DFT results

Task: estimate the PBE+U result for orthorhombic VCaNa2F7 [Imma, orthorhombic].
Answer: a-axis length 7.789 Å, b 11.02 Å and cell parameter along the c axis 7.779 Å

Q: What does DFT-PBE give for rhombohedral LuKS2 [R-3m, rhombohedral]?
A: The a-axis length is 3.976 Å, the cell parameter along the c axis is 22.07 Å, the mass density is 4.588 g/cc, the average nearest-neighbour interatomic distance is 2.839 Å, the smallest first-neighbour distance of lutetium is 2.722 Å and the longest Lu–X distance (X = first-shell neighbor) is 2.722 Å.
Experimentally, it has a = 3.949 Å (X-ray diffraction).

Q: What does DFT-PBE give for trigonal GeSiO4 [P-3m1, trigonal] (remark: doubtful)?
A: The a-axis length is 5.438 Å, the cell parameter along the c axis is 8.989 Å and the average nearest-neighbour interatomic distance is 1.660 Å.

Q: What does DFT-PBE give for tetragonal In3AsSb2 [I-4m2, tetragonal]?
A: The a-axis length is 4.585 Å, the cell parameter along the c axis is 19.43 Å, the mass density is 5.388 g/cc and the average nearest-neighbour interatomic distance is 2.788 Å.

Q: What does DFT-PBEsol give for LaYPt4Si4 [P4mm]?
A: The a-axis length is 4.209 Å, the cell parameter along the c axis is 9.815 Å, the mass density is 10.70 g/cc and the average nearest-neighbour interatomic distance is 2.575 Å.

Task: estimate the DFT-PBEsol result for cubic InNa3F6 [Fm-3m, cubic].
Answer: a-axis length 8.460 Å, mass density 3.266 g/cc, average nearest-neighbour interatomic distance 2.254 Å, smallest first-neighbour distance of indium 2.054 Å and longest In–X distance (X = first-shell neighbor) 2.054 Å

Task: estimate the PBE+D3(BJ) result for trigonal ZrTiS4 [P3m1, trigonal] (-1.5% [11-20] uniaxial strain).
Answer: a-axis length 3.509 Å, cell parameter along the c axis 11.46 Å, mass density 3.666 g/cc, average nearest-neighbour interatomic distance 2.479 Å, smallest first-neighbour distance of titanium 2.428 Å and longest Ti–X distance (X = first-shell neighbor) 2.455 Å

Q: What does DFT-PBEsol give for orthorhombic Ti3HfSi8 [Amm2, orthorhombic] ((100)-plane biaxial strain: -2%)?
A: The a-axis length is 7.245 Å, the b is 3.491 Å, the cell parameter along the c axis is 13.37 Å, the mass density is 5.368 g/cc, the average nearest-neighbour interatomic distance is 2.492 Å and the smallest first-neighbour distance of silicon is 2.374 Å.

Task: estimate the DFT (LDA) result for In2PAs [Pmn21].
Answer: a-axis length 4.198 Å, b 8.402 Å, cell parameter along the c axis 5.918 Å, mass density 5.338 g/cc and average nearest-neighbour interatomic distance 2.546 Å

Task: estimate the DFT-PBE result for Sb2FeGaO6 [R3] (-3% biaxial strain in the (0001) plane).
Answer: a-axis length 5.482 Å, cell parameter along the c axis 14.57 Å, mass density 6.109 g/cc, average nearest-neighbour interatomic distance 1.948 Å, smallest first-neighbour distance of oxygen 1.912 Å and longest O–X distance (X = first-shell neighbor) 2.218 Å

Q: What does DFT-PBEsol give for trigonal Cd2SrAs2 [P-3m1, trigonal] (+1% [1-100] uniaxial strain)?
A: The a-axis length is 4.472 Å, the cell parameter along the c axis is 7.321 Å, the mass density is 6.093 g/cc, the average nearest-neighbour interatomic distance is 2.800 Å, the smallest first-neighbour distance of cadmium is 2.713 Å and the longest Cd–X distance (X = first-shell neighbor) is 2.811 Å.
As measured, unstrained Cd2SrAs2 (P-3m1) has a = 4.46, c = 7.42 Å.

Task: estimate the DFT-PBEsol result for tetragonal Ni2Na2CS [P4mm, tetragonal] ((001)-plane biaxial strain: -2%).
Answer: a-axis length 3.482 Å, cell parameter along the c axis 8.320 Å, mass density 3.414 g/cc, average nearest-neighbour interatomic distance 2.281 Å, smallest first-neighbour distance of sulfur 2.326 Å and longest S–X distance (X = first-shell neighbor) 2.326 Å

Q: What does DFT-PBEsol give for rhombohedral Sn3ZrS8 [R-3m, rhombohedral] ((0001)-plane biaxial strain: +1.5%)?
A: The a-axis length is 7.428 Å, the cell parameter along the c axis is 17.76 Å, the mass density is 4.132 g/cc, the average nearest-neighbour interatomic distance is 2.576 Å, the smallest first-neighbour distance of zirconium is 2.573 Å and the longest Zr–X distance (X = first-shell neighbor) is 2.573 Å.

Task: estimate the DFT-PBEsol result for monoclinic MoHfO5 [Pm, monoclinic] ((001)-plane biaxial strain: +1.5%).
Answer: a-axis length 3.970 Å, b 3.819 Å, cell parameter along the c axis 6.433 Å, mass density 6.115 g/cc, average nearest-neighbour interatomic distance 1.882 Å and smallest first-neighbour distance of oxygen 1.769 Å

Task: estimate the DFT-r2SCAN result for monoclinic GeCSi6 [Cm, monoclinic] ((100)-plane biaxial strain: -1.2%).
Answer: a-axis length 12.92 Å, b 3.618 Å, cell parameter along the c axis 6.106 Å, mass density 2.960 g/cc, average nearest-neighbour interatomic distance 2.135 Å and smallest first-neighbour distance of silicon 1.925 Å

Q: What does DFT-PBE give for K2NaMoF6 [Fm-3m]?
A: The a-axis length is 8.642 Å, the mass density is 3.202 g/cc and the average nearest-neighbour interatomic distance is 2.282 Å.
When K2NaMoF6 (Fm-3m) is measured, a = 8.5 Å (elpasolite, powder diffraction) and the density is 3.2 g/cm³ (elpasolite, powder).

Q: What does DFT-PBE give for KTaO3 [Pm-3m] (-3% uniaxial strain along [111])?
A: The a-axis length is 4.012 Å, the mass density is 6.900 g/cc, the average nearest-neighbour interatomic distance is 2.165 Å, the smallest first-neighbour distance of oxygen is 2.006 Å, the longest O–X distance (X = first-shell neighbor) is 2.006 Å and the mean transverse normal strain is 0.858 %.
In the lab, unstrained KTaO3 (cubic perovskite, Pm-3m) shows a = 3.989 Å. In the lab, unstrained KTaO3 (cubic, Pm-3m) shows a density of 7.015 g/cm³ (single crystal).

Q: What does DFT-r2SCAN give for monoclinic Ni2PdCoSi8 [Cm, monoclinic] ((010)-plane biaxial strain: +1.6%)?
A: The a-axis length is 12.98 Å, the b is 3.778 Å, the cell parameter along the c axis is 6.805 Å, the mass density is 5.116 g/cc, the average nearest-neighbour interatomic distance is 2.335 Å and the smallest first-neighbour distance of silicon is 2.312 Å.

Q: What does DFT-PBE give for orthorhombic Mo3Nb [Cmmm, orthorhombic]?
A: The a-axis length is 3.192 Å, the b is 4.531 Å, the cell parameter along the c axis is 9.021 Å, the mass density is 9.691 g/cc and the average nearest-neighbour interatomic distance is 2.729 Å.

Task: estimate the PBE+U result for K2AgMnF6 [Fm-3m].
Answer: a-axis length 8.651 Å

Task: estimate the DFT-PBE result for trigonal Al3AgNi [P3m1, trigonal] ((0001)-plane biaxial strain: +2.4%).
Answer: a-axis length 4.325 Å, cell parameter along the c axis 15.29 Å, mass density 4.978 g/cc, average nearest-neighbour interatomic distance 2.472 Å, smallest first-neighbour distance of aluminum 2.357 Å and longest Al–X distance (X = first-shell neighbor) 2.992 Å

Q: What does DFT-PBE give for double perovskite MoZnBa2O6?
A: The a-axis length is 8.210 Å, the mass density is 6.386 g/cc, the average nearest-neighbour interatomic distance is 2.156 Å, the smallest first-neighbour distance of molybdenum is 1.942 Å and the longest Mo–X distance (X = first-shell neighbor) is 1.942 Å.
In experiments on it, a = 8.103 Å.

Q: What does DFT-PBE give for rhombohedral CuNi2Co [R3m, rhombohedral] (-2.4% [11-20] uniaxial strain)?
A: The a-axis length is 2.500 Å, the cell parameter along the c axis is 24.84 Å, the mass density is 9.044 g/cc, the average nearest-neighbour interatomic distance is 2.437 Å, the smallest first-neighbour distance of nickel is 2.437 Å and the longest Ni–X distance (X = first-shell neighbor) is 2.541 Å.

Q: What does DFT-PBEsol give for tetrataenite (FeNi) (+0.8% [001] uniaxial strain)?
A: The a-axis length is 2.460 Å, the cell parameter along the c axis is 3.562 Å, the mass density is 8.823 g/cc, the average nearest-neighbour interatomic distance is 2.460 Å, the smallest first-neighbour distance of iron is 2.460 Å and the longest Fe–X distance (X = first-shell neighbor) is 2.490 Å.
Experiment gives unstrained FeNi (tetrataenite, P4/mmm) a density of 8.275 g/cm³ (calculated from cell). Experiment gives unstrained FeNi (tetrataenite, tetraauricupride type, P4/mmm) a = 2.533, c = 3.582 Å (primitive tetragonal cell, Z=1).

Task: estimate the DFT-PBEsol result for tetragonal PtS [P4_2/mmc, tetragonal].
Answer: a-axis length 3.473 Å, cell parameter along the c axis 6.069 Å, mass density 10.30 g/cc, average nearest-neighbour interatomic distance 2.306 Å, smallest first-neighbour distance of platinum 2.306 Å and longest Pt–X distance (X = first-shell neighbor) 2.306 Å
In experiments on it, a = 3.469, c = 6.109 Å (tetragonal, B17) and the density is 10.04 g/cm³ (cooperite, tetragonal).

Q: What does DFT-PBEsol give for monoclinic Ga5InN4As2 [Cm, monoclinic] (+1.5% [010] uniaxial strain)?
A: The a-axis length is 12.96 Å, the b is 3.549 Å, the cell parameter along the c axis is 8.318 Å, the mass density is 6.042 g/cc, the average nearest-neighbour interatomic distance is 2.058 Å and the smallest first-neighbour distance of gallium is 1.932 Å.

Task: estimate the DFT-PBEsol result for Sc [R-3m] (+2% biaxial strain in the (0001) plane).
Answer: a-axis length 3.321 Å, cell parameter along the c axis 22.86 Å, mass density 3.078 g/cc, average nearest-neighbour interatomic distance 3.168 Å, smallest first-neighbour distance of scandium 3.154 Å and longest Sc–X distance (X = first-shell neighbor) 3.321 Å
In experiments on unstrained Sc (α, P63/mmc), the density is 2.99 g/cm³ (293 K).

Task: estimate the DFT-r2SCAN result for tetragonal Hf2PbBaO6 [P4/mmm, tetragonal].
Answer: a-axis length 5.875 Å, cell parameter along the c axis 4.156 Å, mass density 9.233 g/cc, average nearest-neighbour interatomic distance 2.249 Å, smallest first-neighbour distance of barium 2.937 Å and longest Ba–X distance (X = first-shell neighbor) 2.938 Å

Q: What does DFT-r2SCAN give for SnGe [I-4m2] (+2.4% biaxial strain in the (001) plane)?
A: The a-axis length is 4.431 Å, the cell parameter along the c axis is 18.10 Å, the mass density is 5.364 g/cc, the average nearest-neighbour interatomic distance is 2.646 Å, the smallest first-neighbour distance of germanium is 2.574 Å and the longest Ge–X distance (X = first-shell neighbor) is 2.676 Å.

Task: estimate the PBE+D3(BJ) result for trigonal WNbSSe3 [P3m1, trigonal] ((0001)-plane biaxial strain: -3%).
Answer: a-axis length 3.212 Å, cell parameter along the c axis 12.67 Å, mass density 8.002 g/cc, average nearest-neighbour interatomic distance 2.505 Å, smallest first-neighbour distance of niobium 2.558 Å and longest Nb–X distance (X = first-shell neighbor) 2.562 Å

Q: What does DFT-r2SCAN give for rhombohedral Mg6Sb3As [R-3m, rhombohedral] (pressure: 1 GPa)?
A: The a-axis length is 8.994 Å, the cell parameter along the c axis is 11.50 Å, the mass density is 3.624 g/cc, the average nearest-neighbour interatomic distance is 2.715 Å, the smallest first-neighbour distance of arsenic is 2.672 Å and the longest As–X distance (X = first-shell neighbor) is 2.672 Å.

Task: estimate the PBE+D3(BJ) result for W3MoS8 [P-6m2] (at 1.5 GPa).
Answer: a-axis length 3.140 Å, cell parameter along the c axis 23.81 Å, mass density 7.386 g/cc, average nearest-neighbour interatomic distance 2.400 Å, smallest first-neighbour distance of sulfur 2.394 Å and longest S–X distance (X = first-shell neighbor) 2.402 Å